Computed values

compound, space group, case, method, remark, result, measured
Bi2Ca2Se5, No. 62, -, DFT-HSE06, -, calculated energy band gap 1.30 eV, -
Ac3VN5, I4/mcm, (114) surface, DFT-r2SCAN, -, work function 2.78 eV, -
RbZn4P3, P4/mmm, -, DFT-HSE06, -, calculated energy band gap 0.98 eV, -
ordered In0.25Al0.75P, No. 215, start: r²SCAN, GW (G₀W₀@r²SCAN), -, calculated energy band gap 2.68 eV, -
orthorhombic ytterbium manganite, -, -, DFT-r2SCAN, the magnetic order is undecided, largest atomic magnetic moment 3.16 μB; J_s 0.65 T; E(lowest non-FM order) − E(FM) -8 meV per magnetic atom, "YbMnO3 (hexagonal, P63cm): ordered moment = 3.23 μB (for Mn, 1.5 K, neutron powder diffraction)"
Au2NaZn3, No. 191, -, DFT-r2SCAN, -, cell volume per atom 18.4 Å³ per atom, -
AsBa2MgP, No. 12, -, DFT-HSE06, -, calculated smallest direct gap 1.30 eV; calculated band-gap energy (incl. SOC) 1.30 eV, -
AuGdMg, No. 189, -, DFT-r2SCAN, the magnetic order is undecided, net magnetization 2.61 μ_B/atom, -
Ba3HfO15Ta4, No. 7, -, DFT-r2SCAN, -, cell volume per atom 14.1 Å³ per atom, -
CuZn3InS5, P1, (01-1) surface, r²SCAN+rVV10, -, surface energy γ 0.56 J m⁻², -
OSeZr, No. 198, -, r²SCANh, -, formation energy -2.67 eV/atom, -
CuGe2P3, Cc, (010) surface, the study of adsorption in HSE06+D4 (starting from r²SCAN's structures), -, HSE06+D4 adsorption energy of oxygen 0.60 eV; HSE06+D4 adsorption energy of sulfur -0.14 eV; E_ads(O) − E_ads(S) (HSE06+D4) 0.74 eV, -
Ba15MoSn8Te24, No. 1, -, DFT-PBEsol, -, cell volume per atom 37.9 Å³ per atom, -
Zr6GaC4, P63/mmc, -, DFT-r2SCAN, -, largest atomic magnetic moment 0.08 μB; J_s 0.00 T; magnitude of the spin polarisation P at the Fermi energy 0.00 %; E(lowest non-FM order) − E(FM) -13 meV per magnetic atom, -
GeNSc3, No. 127, -, DFT-r2SCAN, -, modulus of rigidity 73 GPa; elastic modulus (E) 183 GPa, -
Co13Fe2, No. 2, -, DFT-r2SCAN, -, spin polarization P of the electric current (P < 0 for minority spin) 68 %; lowest plasma frequency ω_p along any direction 6.48 eV; maximum plasma frequency over all directions 6.56 eV; ρλ figure of merit 8.3 10⁻¹⁶ Ω m²; ρ_0λ along the optimal transport axis 8.1 10⁻¹⁶ Ω m²; resistivity scaling figure of merit ρ_0 × λ (worst axis) 8.5 10⁻¹⁶ Ω m², -